{"formula": "nickel digermanide", "sg": "Pnnm, no. 58", "xc": "PET-OMat-S (machine-learned potential)", "remark": "without LO-TO splitting", "highest phonon wavenumber at q = 0 (without LO–TO splitting) [cm-1]": 265}
{"formula": "AlB2N2P", "sg": "I-4m2", "case": "+1.5% uniaxial strain along [001]", "xc": "DD-RSH-CAM", "theoretical band-gap energy [eV]": 2.34}
{"formula": "ordered Hg0.25Mg0.75Te", "sg": "Amm2, no. 38", "case": "+2% uniaxial strain along [001]", "xc": "CAM-B3LYP", "theoretical minimum vertical band gap [eV]": 4.256}
{"formula": "AgBiOSe", "sg": "P4/nmm", "case": "+3% biaxial strain in the (110) plane", "xc": "DFT-PBEsol", "volume [A^3/atom]": 19.2}
{"formula": "Cu2CdSiSe4", "sg": "Pmn21, no. 31", "case": "-1% uniaxial strain along [100]", "xc": "PET-OMat-S (machine-learned potential)", "volume [A^3/atom]": 23.0}
{"formula": "InMnO3 (indium manganese oxide)", "sg": "P63/mmc, no. 194", "case": "at 3 GPa", "xc": "DFT-HSE06", "remark": "without LO-TO splitting", "highest phonon wavenumber at q = 0 (without LO–TO splitting) [cm-1]": 755, "measured": "InMnO3 (hexagonal ferroelectric P6_3cm, P63cm) at ambient pressure: highest zone-centre phonon 680 cm⁻¹ (10 K, polarised Raman spectroscopy)"}
{"formula": "mercury indium selenide", "sg": "P-42m, no. 111", "xc": "DFT-PBEsol", "volume [A^3/atom]": 28.3, "measured": "HgIn2Se4 (I-4): volume 28.00 Å³/atom (diffraction)"}
{"formula": "LiCNS", "sg": "R3m, no. 160", "xc": "DFT (LDA)", "theoretical minimum vertical band gap [eV]": 4.584}
{"formula": "intermetallic CsKAuBi", "sg": "Ama2, no. 40", "xc": "r2SCAN+D3(BJ)", "remark": "doubtful: it includes the strain energy of another functional's geometry", "formation energy per atom [eV atom⁻¹]": -0.51}
{"formula": "Ca2Sn3O8 (calcium tin oxide)", "sg": "C2/m, no. 12", "case": "-2% uniaxial strain along [010]", "xc": "DFT-PBEsol", "remark": "without LO-TO splitting", "highest phonon wavenumber at q = 0 (without LO–TO splitting) [cm-1]": 615}
{"formula": "In3GaAs4", "sg": "R3m", "case": "on the lattice of In3GaP4", "xc": "DFT-r2SCAN", "nearest-neighbor distance averaged over all atoms [Å]": 2.485, "avg. NN distance at the As site (4 neighbors) [Å]": 2.513}
{"formula": "ordered Cd0.75Mg0.25S", "sg": "Amm2, no. 38", "xc": "DFT-r2SCAN", "volume [A^3/atom]": 24.7}
{"formula": "CsTlI2", "sg": "R3m", "xc": "DFT-r2SCAN", "ε(0)": 9.4}
{"formula": "Ti2S", "sg": "P63/mmc", "xc": "r2SCAN+rVV10", "density of states N(E) averaged over approximately EF ± 0.2 eV [states/eV per atom]": 0.702}
{"formula": "BiSbGeO5", "sg": "Cm", "case": "+1.6% uniaxial strain along [001]", "xc": "DFT-r2SCAN", "minimum optical phonon frequency ω_min at the Γ point (imaginary modes negative) [cm-1]": 17.18, "mean electronic dielectric constant ε∞": 4.691, "long-wavelength refractive index n∞ averaged over polarisation directions": 2.166}
{"formula": "Hf2C (hafnium carbide)", "sg": "P-3m1, no. 164", "xc": "DFT (LDA)", "remark": "doubtful: it includes the strain energy of another functional's geometry", "formation energy per atom [eV atom⁻¹]": -0.66}